DFT results

Formula & Symmetry & System & Theory & Remark & Result & measured \\
\hline
Zr$_4$RuAlC$_2$ & P-6m2 & - & DFT-PBEsol & - & average volume per atom 16.0 Å^3/atom & - \\
In$_2$Rh & I4/mcm & - & AM05 & - & calculated band gap E$_g$ 0.00 eV & - \\
Ta6V2Pd & Immm & +1% uniaxial strain along [010] & SevenNet-0 (machine-learned potential) & doubtful: it relaxed to a cell whose proportions differ from the given one's by over 8% & strain energy E$_s$ 0.336 meV per atom; uniaxial stress (tension positive) 0.631 GPa & - \\
CuCN & P6mm & - & DFT-HSE06 & - & calculated minimum direct energy gap 3.547 eV; direction-averaged hole mass m$_h$ (harmonic mean) 2.077 m_e & - \\
Cd$_2$CrAl$_3$O$_8$ & R-3m & [11-20], [0001] shear strain component = +3.38% & DFT-PBEsol & - & maximum local spin moment 2.412 μ_B; strain energy E$_s$ 2.158 meV per atom; shear stress 1.909 GPa & - \\
YbAsO4 & I41/amd & +3% uniaxial strain along [001], other dimensions held & HSE12 & 4f levels left out & calculated band gap E$_g$ 6.27 eV & - \\
orthorhombic Bi$_2$Se$_3$ & Pnma & +1.5% [010] uniaxial strain, lateral dimensions fixed & DFT-r2SCAN & - & average nearest-neighbor distance 2.770 Å; minimum distance from Se to its nearest neighbors 2.709 Å; maximum first-shell bond length around selenium 3.237 Å & - \\
AgCuHgGeS$_4$ & Ama2 & - & PET-OMat-S (machine-learned potential) & - & average volume per atom 22.4 Å^3/atom & - \\
Al4S4TeSe & Cm & - & rev-vdW-DF2 & - & average volume per atom 22.4 Å^3/atom & - \\
BaLaP$_2$O$_8$ & P-3m1 & keeping the BaScP$_2$O$_8$ lattice & GAM & - & mean density of states in a window of roughly ±0.4 eV centred on E$_F$ 0.749 states/eV per atom & - \\
CuCo$_5$ & Cmmm & (100)-plane biaxial strain: +0.75% & MACE-MPA-0 (machine-learned potential) & - & average volume per atom 11.2 Å^3/atom & - \\
Y$_2$FeAu & P4/mmm & (001)-plane biaxial strain: +1.5% & SevenNet-0 (machine-learned potential) & - & average volume per atom 22.2 Å^3/atom & - \\
SrGeP$_2$O$_8$ & C2/m & - & SevenNet-l3i5 (machine-learned potential) & - & average volume per atom 12.7 Å^3/atom & SrGeP2O8 (C2/c): volume 12.17 Å³/atom (293 K, diffraction) \\
Sr$_3$MnO & Pm-3m & - & DFT-PBEsol & - & lowest Γ-point phonon frequency excluding acoustic modes (imaginary reported as negative) 83.29 cm-1 & - \\
GeSSe & P2 & - & rev-vdW-DF2 & doubtful: it relaxed to a cell whose proportions differ from the given one's by over 8% & average volume per atom 24.3 Å^3/atom & - \\
YbZn & Pm-3m & keeping the YbPt lattice & DFT-PBEsol & 4f levels left out & calculated band gap E$_g$ 0.00 eV & - \\
Y$_2$Pd$_2$In & P4/mbm & - & DFT-PBEsol & - & calculated density 7.877 g/cm^3; average nearest-neighbor distance 2.840 Å; cell length a 7.670 Å; length of lattice vector c 3.622 Å; ⟨d⟩ from the Y site to its 6 NNs 2.909 Å & - \\
La$_2$Ni$_3$ZnSb$_4$ & P-4m2 & uniaxially strained by +0.5% along [110] & DFT-PBEsol & - & average volume per atom 20.4 Å^3/atom & - \\
Ag$_2$CoSiTe$_4$ & I-42m & +2.4% biaxial strain in (001), no Poisson relaxation & DFT-r2SCAN & - & average nearest-neighbor distance 2.650 Å; minimum distance from Si to its nearest neighbors 2.585 Å; maximum first-shell bond length around silicon 2.585 Å & - \\
SnSi5N8 & Pm & +4.5% shear strain between [010] and [001] & PET-OMat-S (machine-learned potential) & - & strain energy E$_s$ 6.500 meV per atom; shear stress 3.938 GPa & - \\
Ni$_4$AgCu & Amm2 & - & DFT-r2SCAN & - & average volume per atom 11.9 Å^3/atom & - \\
BeCu$_2$SiS$_4$ & Ama2 & - & DFT-r2SCAN & - & average volume per atom 16.7 Å^3/atom & - \\
Hf$_7$AlC$_2$N$_2$ & Pmm2 & external pressure of 12 GPa & DFT-r2SCAN & - & maximum first-shell bond length around hafnium 2.328 Å; relative change in volume ΔV/V$_0$ -5.434 % & - \\
CaTiGeO5 & C2/c & - & TPSSh & - & calculated minimum direct energy gap 4.016 eV & - \\
KLiMnCl$_6$ & P312 & - & r²SCAN+rVV10 & - & net magnetization 0.33 μ_B/atom & - \\
ScNbO$_4$ & I4$_1$/amd & - & WC & doubtful: it includes the strain energy of another functional's geometry & enthalpy of formation -3.01 eV atom⁻¹ & - \\
IrAsTe & Pca21 & -1.5% uniaxial strain along [010] & TASK & - & electron effective mass m* 0.84 m_e & - \\
bromoform (CHBr$_3$) & P6$_3$ & external pressure of 4 GPa & HSE06+BSE & - & ground-state direct-exciton binding energy 1.115 eV; E$_X$ (lowest bright state) 4.059 eV; index of refraction n at a wavelength of 589 nm accounting for electron-hole attraction 2.191 & - \\
Hf$_2$SnO & Cc & - & DFT-r2SCAN & - & average volume per atom 18.2 Å^3/atom & - \\
MnFe$_5$Pd$_2$ & Pmmm & (001)-plane biaxial strain: -2% & DFT-PBEsol & - & average volume per atom 12.5 Å^3/atom & - \\
B3 BeS & - & +1.5% biaxial strain in (111), no Poisson relaxation & DFT-r2SCAN & - & direction-averaged hole mass m$_h$ (harmonic mean) 0.494 m_e; strain energy E$_s$ 4.768 meV per atom; average in-plane stress (σ$_{xx}$ + σ$_{yy}$)/2 (tensile > 0) 3.545 GPa & - \\
Nb$_2$CrMn$_3$Co$_6$ & C2/m & - & PET-OMat-S (machine-learned potential) & - & enthalpy of formation -0.04 eV atom⁻¹ & - \\